DFT-LDA predicts that LaAlSn in P-6m2 (remark: doubtful) has a ⟨v_F⟩ of 3.559 10⁵ m/s.

Measurements on unstrained InSe (R3m) find a band gap of 1.26 eV (300 K, Photoluminescence). HSEsol predicts that rhombohedral InSe ((0001)-plane biaxial strain: -3%) has a theoretical band-gap energy of 1.64 eV.

HSE06 hybrid DFT gives trigonal GaSiCN in P3m1 (with the lattice vectors of AlSiCN) a theoretical minimum direct energy gap of 4.499 eV.

CHGNet 0.3.0+D3(BJ) (machine-learned potential) predicts that rhombohedral SrBi2O4 in R-3m (+4.5% uniaxial deformation along [11-20], cell otherwise fixed) has a lowest zone-center optical phonon frequency (negative if imaginary) of 41.55 cm⁻¹.